Computed values

We ran DFT (PBEsol) on ScInO3 in R3c, No. 161 and found that its static dielectric constant is 16.3.

Measurements on bulk SiO2 (P42/mnm) find an optical gap of 8.75 eV (single crystal, 290 K, optical absorption threshold). We ran HSE06@PBE on a rutile-type SiO2(001) slab (8.0 Å thick film) and found that its calculated band gap is 4.56 eV.

When a beta-Ge3N4(0001) slab in P63/m, No. 176 (6.2 Å thick film) is calculated with DFT (PBE), the calculated band gap is 1.18 eV.

We ran r2SCAN+D3(BJ) on a sheet of PbSnO2 in P4/nmm, No. 129 (3 ML) (remark: doubtful) and found that its electron affinity is 2.30 eV.